Calculated properties

formula  space group  case  experimental value  functional  volume [Å³ per atom]
IrW5  No. 65  at 7.5 GPa  -  RPBE  15.8
ordered Cd0.5Zn0.5Te  No. 115  -  -  PBEsol  30.9
Pd3Ta  No. 221  -  Pd3Ta (I4/mmm): volume 15.01 Å³/atom (diffraction)  PBEsol  15.0
ZrCo6Ge3Si3  P-6m2  +1.6% uniaxial strain along [1-100]  -  MACE-MPA-0 (machine-learned potential)  12.9
pyrochlore lanthanum dititanate  -  +1.5% uniaxial strain parallel to [110]  unstrained La2Ti2O7 (P21): volume 12.65 Å³/atom (diffraction)  PBE  13.2
ReMo3S8  No. 187  at 0.5 GPa  -  PBE+D3(BJ)  17.0
Hg3Cd2Se2Te3  No. 8  -  -  r2SCAN  32.8
YSr  No. 65  -  -  PBEsol  38.1